Calculated properties

DFT-r2SCAN run on Sc3ZnO (Pm-3m, #221) finished: atomic volume = 16.4 Å^3/atom
MS2 run on chalcopyrite CdGeP2 (I-42d), -1.5% uniaxial strain along [001], other dimensions held finished: calculated Eg = 1.43 eV; vs experimental value: unstrained CdGeP2 (chalcopyrite, I-42d): band gap = 1.72 eV (298 K, direct)
r2SCAN+D3(BJ) run on HfZrS3Te (P3m1), +1.5% biaxial strain in the (0001) plane finished: unit-cell parameter a = 3.782 Å, c lattice constant = 12.14 Å, D_calc = 5.450 g/cm³, average distance from each atom to its closest neighbor = 2.620 Å, shortest S–X distance (X in the first shell) = 2.535 Å, distance from S to its farthest first-shell neighbor = 2.591 Å
DFT-r2SCAN run on Fr2MoOI5 (I4mm, #107) (remark: not the ground state) finished: atomic volume = 44.4 Å^3/atom
DFT-r2SCAN run on C54 titanium digermanide (Fddd, #70) finished: unit-cell parameter a = 5.045 Å, lattice constant b = 8.626 Å, c lattice constant = 8.732 Å, D_calc = 6.752 g/cm³, average distance from each atom to its closest neighbor = 2.617 Å, shortest Ti–X distance (X in the first shell) = 2.617 Å; vs experimental value: a = 8.611, b = 5.031, c = 8.789 Å (powder XRD, on the paper's own axes), density = 6.69 g/cm³ (TiSi2 type, X-ray)
PET-MAD-S 1.6 (machine-learned potential) run on W3VC4 (Amm2, #38) finished: atomic volume = 10.2 Å^3/atom
DFT-r2SCAN run on MgMoN2 (P6_3/mmc, #194), [0001] axis strained uniaxially by +2% finished: unit-cell parameter a = 2.904 Å, c lattice constant = 10.73 Å, D_calc = 6.282 g/cm³, average distance from each atom to its closest neighbor = 2.137 Å, shortest Mg–X distance (X in the first shell) = 2.169 Å, distance from Mg to its farthest first-shell neighbor = 2.169 Å; vs experimental value: unstrained MgMoN2 (P63/mmc): a = 2.911, c = 10.55 Å (powder XRD)
optB88-vdW run on AgInTeSe (P1, #1) (remark: doubtful: it includes the strain energy of another functional's geometry) finished: heat of formation = -0.23 eV atom⁻¹
HISS run on ZrPt2Se4Te2 (P3m1, #156) finished: average DOS within approximately ±0.2 eV of the Fermi level = 0.091 states/eV per atom
DFT-PBEsol run on Zn3AsBr2Cl (Pm, #6) finished: electron effective mass = 0.18 m₀
DFT-r2SCAN run on W3Nb (Pm-3n, #223) (remark: doubtful) finished: average DOS within approximately ±0.2 eV of the Fermi level = 0.653 states/eV per atom
DFT-HSE06 run on BiAuOSe (Cmme), on the lattice of YAuOSe finished: calculated minimum vertical band gap = 0.777 eV